Simulation summary

1. MoZnAl2 (I4/mmm), (101) surface: DFT-r2SCAN specific surface energy 2.14 J m-2
2. Bi2Au2Ba (P21/m, #11): HSE06 with spin-orbit coupling calculated VBM–CBM gap 0.00 eV
3. CoLaGe (P4/nmm, #129): DFT-r2SCAN density 7.08 g/cm^3, formation energy with respect to competing phases 37 meV atom⁻¹, energy of cohesion 4.78 eV per atom, electronic density of states at the Fermi level N(EF) 0.44 per eV per atom
4. Sn7Cd8RhSb8As8 (P1, #1): r2SCAN+rVV10 density 5.82 g/cm^3, formation energy with respect to competing phases 89 meV atom⁻¹, energy of cohesion 2.81 eV per atom, electronic density of states at the Fermi level N(EF) 0.16 per eV per atom
5. SnCu4P10 (11-20) surface (R3m, #160): DFT-r2SCAN specific surface energy 0.87 J m-2
6. cobalt cyanamide (P63/mmc, #194), C_{i}: DFT-r2SCAN (remark: with the framework broken) binding energy Eb of one inserted C atom -4.43 eV
7. Sr3Ge2As4 (C2/c): DFT-r2SCAN modulus of rigidity (G) 30 GPa, Young's modulus 72 GPa
8. magnesium metaniobate (P42/mnm, #136): DFT-HSE06 average volume per atom 11.3 Å³/atom [measured: MgNb2O6 (Pbcn): volume 11.31 Å³/atom (diffraction)]
9. CeTeO5 (C2/c, #15), element: O, face: (1 0 0): DFT-r2SCAN surface oxygen vacancy formation energy -0.01 eV
10. MnAgF4 (P21/c, #14): r2SCAN+U average volume per atom 13.0 Å³/atom
11. Ru2NaRb3O8 (P-3m1, #164): r2SCANh largest atomic magnetic moment 0.80 μ_B, saturation magnetisation μ_0M_s 0.00 T, magnetic energy difference ΔE = E_other − EFM (lowest-energy other order) -3 meV per magnetic atom
12. Hg5Gd (021) surface (Cmmm, #65): DFT-r2SCAN specific surface energy 0.56 J m-2